When the Te_{In} defect (site 2 of 2) in InSb-IV (Cmcm) (1 out of 12) is calculated with GAM, the electronic DOS in a window of about ±0.4 eV centered on the Fermi energy is 0.429 states/eV per atom.
We ran DFT-r2SCAN on the Co_{Zr} defect in BaZrO3 (I4/mcm) (1 out of 6) (remark: doubtful: the moment doesn't fit the electron count, so bands are partly filled on this k-mesh) and found that its cell spin magnetic moment is 4.875 Bohr magnetons and its maximum local spin moment is 3.220 Bohr magnetons.
We ran TM on the Pd_{Mg}^{0} defect in Mg2TiPd9 (P4/mmm) (48-site supercell) and found that its electronic DOS in a window of about ±0.4 eV centered on the Fermi energy is 0.849 states/eV per atom.
We ran DFT-HSE06 on InTaO3 (C2/m) and found that its effective mass of electrons is 0.59 m0.
When the In_{Sn} defect (site 3 of 4) in TaSn4S7Se3 (P3m1) (1 out of 12) is calculated with r²SCAN+D3(BJ), the electronic DOS in a window of about ±0.4 eV centered on the Fermi energy is 0.214 states/eV per atom.
We ran rev-vdW-DF2 on B1 CdO and found that its V/N is 13 Å^3/atom. When CdO (Fm-3m) is measured, the volume is 12.95 Å³/atom (diffraction).
We ran DFT-r2SCAN on the (001) Na2Li2HfO4 surface (C2/m) (12.2 Å thick) (remark: doubtful: two programs disagree under PBEsol) and found that its calculated energy band gap is 3.6 eV.
When a neutral Mg vacancy in MgZnSSe (P63mc) (32-atom cell) is calculated with MS1 (remark: doubtful: the moment doesn't fit the electron count, so bands are partly filled on this k-mesh), the cell spin magnetic moment is 1.618 Bohr magnetons and the maximum local spin moment is 0.228 Bohr magnetons.
When the v_{Mo}^{0} defect (next to 5 Al and 9 Mo) in Mo4Al3 (I4/mmm) (Al-rich environment, 35 atoms per supercell) is calculated with r²SCAN+SOC (remark: doubtful: it includes the strain energy of another functional's geometry), the formation energy is 1.8 eV.
We ran SCAN+rVV10 on the (110) Mg2ZrTi surface (P4mm) (6.3 Å thick) and found that its calculated energy band gap is 0.0 eV.
We ran r²SCAN+SOC on the v_{W}^{0} defect in Ti2WAl (Fm-3m) (32-atom supercell, referenced to the pure elements) and found that its formation energy is 1.2 eV.
When the (010) Al2PN surface (Cm) (5.2 Å thick) is calculated with HSE06@PBE, the ionization energy is 6.1 eV.
When a sheet of MoTe2 (P-6m2) (4 layers) is calculated with HSE12, the calculated direct gap E_g,dir is 1.603 eV and the reciprocal of the direction-averaged inverse hole effective mass is 0.532 m0. In the lab, MoTe2 (P63/mmc) shows a smallest direct gap of 1.06 eV (roughly, as the A exciton's energy, at an unstated temperature, by spectroscopic ellipsometry, on exfoliated multilayer flakes).
We ran DFT-r2SCAN on the Pt_{Ni} defect in NiGe (P4/nmm) (1 out of 16) and found that its electronic DOS in a window of about ±0.4 eV centered on the Fermi energy is 0.317 states/eV per atom.
When SiSSe (Cmmm) is calculated with r²SCAN+D3(BJ), the lattice parameter a is 8.549 Å, the b-axis lattice constant is 9.910 Å and the c-axis lattice parameter is 3.505 Å.
We ran v2-sregTM on the (10-10) surface of Hf2GaN (P63/mmc) (13.8 Å film) and found that its work function Φ is 4.0 eV.
We ran SevenNet-l3i5+D3(BJ) (machine-learned potential) on Ga19Sn2P15Sb6 (Cm) (intermediate pair) and found that its pair association energy (negative favors association) is 0.163 eV.
We ran DFT-HSE06 on the v_{O}^{0} defect (site 2 of 5) in Y3WO7 (C2221) (44-site supercell) and found that its electronic DOS in a window of about ±0.4 eV centered on the Fermi energy is 0.001 states/eV per atom.
We ran DFT (LDA) on the Br_{I} defect (site 2 of 2) in Na2GaI3 (Immm) (1 out of 27) and found that its calculated largest energy gap near the Fermi level is 2.472 eV and its calculated energy separation between the highest filled and lowest empty states is 2.472 eV.
We ran DFT-HSE06 on Y2ScN3 (P-3m1) and found that its calculated largest energy gap near the Fermi level is 0.979 eV and its calculated energy separation between the highest filled and lowest empty states is 0.979 eV.
We ran DFT (LDA) on the (001) SrPtIn surface (P213) (3.5 Å thick) and found that its work function Φ is 3.9 eV.
When Ga2Al2NP3 (R3m) is calculated with TPSSh, the calculated largest energy gap near the Fermi level is 0.668 eV and the calculated energy separation between the highest filled and lowest empty states is 0.668 eV.
When the (11-20) LiSnBr3 surface (R3c) (14.4 Å thick) is calculated with rev-vdW-DF2 (remark: doubtful: it includes the strain energy of another functional's geometry), the γ_surf is 0.3 J/m2.
When the (010) V5Mn6Si surface (Cmmm) (12.0 Å thick) is calculated with DFT-r2SCAN (remark: doubtful), the γ_surf is 2.4 J/m2.
When Ga15Al9Se12P2S10 (Cm) (closely spaced impurity pair) is calculated with DFT (LDA), the calculated largest energy gap near the Fermi level is 0.725 eV and the calculated energy separation between the highest filled and lowest empty states is 0.725 eV.
We ran SG4 on the (010) BaSn2Te3 surface (P-1) (7.0 Å thick) and found that its EA is 4.4 eV.
We ran PBEsol+DMFT on the (110) Ta4NbW surface (P4/mmm) (4.6 Å thick) and found that its calculated energy band gap is 0.0 eV.
When the Ni_{Ti} defect in B11 TiAu (P4/nmm) (1 out of 16) is calculated with DFT-HSE06, the substitution energy is 1.7 eV.
When the I_{Pb}^{0} defect (8-fold site) in Pb4F7I (Cmcm) (24-site supercell) is calculated with DFT-r2SCAN (remark: doubtful: the cell's symmetry or starting geometry may have kept it from a lower structure), the cell spin magnetic moment is 3 Bohr magnetons and the maximum local spin moment is 1.554 Bohr magnetons.
When the Cu_{Zr} defect (4-fold site) in Zr3GeO8 (I-42m) (1 out of 12) is calculated with r²SCAN50 (remark: doubtful), the calculated largest energy gap near the Fermi level is 5.598 eV.
When Hf6Ga2N (P4/mmm) is calculated with DFT-r2SCAN, the electronic DOS in a window of about ±0.4 eV centered on the Fermi energy is 0.735 states/eV per atom.
When FrYPo2 (P63/mmc) is calculated with DFT-HSE06, the calculated largest energy gap near the Fermi level is 1.810 eV and the calculated energy separation between the highest filled and lowest empty states is 1.810 eV.